DFT results

Compound; Space group; Case; Method; Remark; Formation enthalpy [eV/atom]; experimental value
Hf3N4; Fd-3m; -; PET-OMat-S (machine-learned potential); -; -1.72; -
In2Ga2Sb3P; R3m; -; PBE; -; -0.14; -
CaPd5; P6/mmm; -; PET-OMat-S (machine-learned potential); -; -0.37; -
ordered Ta0.8Nb0.2C; R-3m; -; PET-MAD-S 1.6 (machine-learned potential); -; -0.73; -
ordered In0.5Ga0.5S; R3m; -; rev-vdW-DF2; doubtful: it includes the strain energy of another functional's geometry; -0.64; -
FeNiB2; Pmn2_1; -; PBE; doubtful: it includes the strain energy of another functional's geometry; -0.32; -
ordered Ga0.2Al0.8P; I-4m2; -; PBE; -; -0.59; -
ordered Hf0.5Zr0.5Si; Pmn2_1; -; PBEsol; -; -0.96; -
Cd2PbO4; I4/mmm; -; SevenNet-l3i5 (machine-learned potential); -; -0.63; -
Al2In2PAs3; Pmm2; -; PBEsol; -; -0.33; -
W3MoS7Te; Cm; -; WC; doubtful: it includes the strain energy of another functional's geometry; -0.82; -
EuPb3Te4; Pm-3m; -; r2SCAN; -; -0.87; -
MoReS4; Pm; -; WC; doubtful: it includes the strain energy of another functional's geometry; -0.71; -
γ-TiAl; P4/mmm; -; LDA; doubtful: it includes the strain energy of another functional's geometry; -0.43; formation enthalpy = -72.7 kJ/mol
GeBi2Te4; R-3m; -; r2SCAN+rVV10; -; -0.19; formation enthalpy = -149.8 kJ/mol (powder, 298 K, EMF of concentration cells)
TaWMoS6; Cm; -; rVV10; -; -1.01; -
ordered Mg0.75Hg0.25Te; P-43m; -; PET-OMat-S (machine-learned potential); -; -0.69; -
SiGe; Pmna; -; LDA; doubtful: it includes the strain energy of another functional's geometry; 0.03; -
WN; P6_3/mmc; -; PBEsol; -; -0.40; WN (δ, WC-type, P-6m2): formation enthalpy = -24.5 kJ/mol (298 K)
Ni6In2BiSb; Pmm2; -; r2SCAN; doubtful: it includes the strain energy of another functional's geometry; -0.02; -
In2Au3Sb5; R3m; -; WC; doubtful: it includes the strain energy of another functional's geometry; 0.26; -
WMoS2Te2; Cm; 2D sheet, 1 monolayer; r2SCAN+D3(BJ); -; -0.49; -
scheelite-type PbWO4; -; -; LDA; -; -2.22; formation enthalpy = -1121 kJ/mol (tetragonal)
HfZrSe2Te2; P2/m; -; r2SCAN; doubtful: it includes the strain energy of another functional's geometry; -1.29; -
ordered SiSe0.5S1.5; C2; -; PBE; -; -0.57; -
RhAsI; P3m1; -; PBEsol; doubtful: it includes the strain energy of another functional's geometry; -0.27; -
HfZrTiN3; Imm2; -; PBE; doubtful: it includes the strain energy of another functional's geometry; -1.89; -
ScVB2; P2_1/m; -; PBE; doubtful: it includes the strain energy of another functional's geometry; -0.52; -
Ti3Te4; C2/m; -; PBE; -; -0.72; -
K2AuBi; Cmcm; -; r2SCAN; doubtful: it includes the strain energy of another functional's geometry; -0.52; -
In2O3; C2/m; -; PBEsol; -; -1.60; In2O3 (Ia-3): formation enthalpy = -907.1 kJ/mol, or -1.88 eV/atom (298 K)
Fe2TeO6; P42/mnm; -; PBEsol; -; -1.20; -